Computed values

| Compound | Symmetry | measured | Functional | Volume [Å³ per atom] |
|---|---|---|---|---|
| TiNiGa | P-62m | volume 14.08 Å³/atom (diffraction) | r2SCAN meta-GGA | 14 |
| Mg$_{8}$PdPt$_{2}$ | C2/m, No. 12 | - | r2SCAN meta-GGA | 19 |
| LaNi | Cmcm | - | r2SCAN meta-GGA | 23 |
| SrNi$_{4}$O$_{8}$ | R$\bar{3}$m, No. 166 | - | r2SCANh | 13 |
| NiIrSi | Pnma, No. 62 | - | r2SCAN meta-GGA | 12 |
| Sc$_{3}$Ir$_{4}$Zn | Im$\bar{3}$m, No. 229 | - | r2SCAN meta-GGA | 16 |
| ZrRh$_{6}$Ge$_{3}$P | P$\bar{6}$m2, No. 187 | - | r2SCAN meta-GGA | 15 |
| Al2SiSe | I-42d | - | r2SCAN+rVV10 | 23 |
| Ru$_{2}$MoGa | Fm$\bar{3}$m, No. 225 | - | r2SCAN meta-GGA | 14 |
| AgScSe$_{2}$ | P2$_{1}$2$_{1}$2$_{1}$, No. 19 | - | r2SCAN meta-GGA | 22 |
| BaCdS2 | Pmc21 | BaCdS2 (Pnma): volume 26.38 Å³/atom (diffraction) | r2SCAN+rVV10 | 27 |
| LiI | Fm$\bar{3}$m, No. 225 | volume 27.00 Å³/atom (diffraction) | r2SCAN meta-GGA | 27 |
| La$_{4}$Ge$_{3}$ | I$\bar{4}$3d, No. 220 | - | r2SCAN+rVV10 | 29 |
| Ba3Ni2O6 | I4/mmm | - | r2SCAN meta-GGA | 15 |
| Mn$_{3}$Co$_{4}$Si | Im$\bar{3}$m, No. 229 | - | r2SCAN meta-GGA | 11 |
| BaMn2Ru4O11 | C2/c | - | r2SCAN meta-GGA | 11 |